With PET-OMAD-S (machine-learned potential), we obtain for Al$_2$CS [R3m, rhombohedral] (-1% uniaxial strain along [1-100]) an atomic volume of 15.2 A^3/atom.
Calculations on Zr$_2$PtZn [P4mm, tetragonal] with MACE-MPA-0 (machine-learned potential) yield an atomic volume of 18.7 A^3/atom.
Calculations on cubic SrVO3 [Pm-3m] (+1% biaxial strain in the (111) plane) with SevenNet-0 (machine-learned potential) yield an atomic volume of 12.1 A^3/atom. Experimentally, unstrained SrVO3 (Pm-3m) has a volume of 11.32 Å³/atom (diffraction).
With DFT-PBE, we obtain for HgZn$_2$Sn [F$\bar{4}$3m, cubic] (at 1 GPa) an atomic volume of 20.3 A^3/atom.
With PET-OMat-S (machine-learned potential), we obtain for spinel Si$_3$N$_4$ (-0.5% biaxial strain in the (001) plane) an atomic volume of 8.4 A^3/atom. As measured, unstrained Si3N4 (P63/m) has a volume of 10.42 Å³/atom (diffraction).
Calculations on In$_4$Se$_3$S [P3m1, trigonal] with PBE+D3(BJ) yield an atomic volume of 28.5 A^3/atom.
Calculations on AuCuSn$_8$ [C222, orthorhombic] (-0.5% uniaxial strain along [010]) with PBE+D3(BJ) yield an atomic volume of 24.9 A^3/atom.
With DFT-PBEsol, we obtain for In$_3$GaP$_2$As$_2$ [Cm, monoclinic] (+4.5% biaxial strain in the (001) plane) an atomic volume of 26.6 A^3/atom.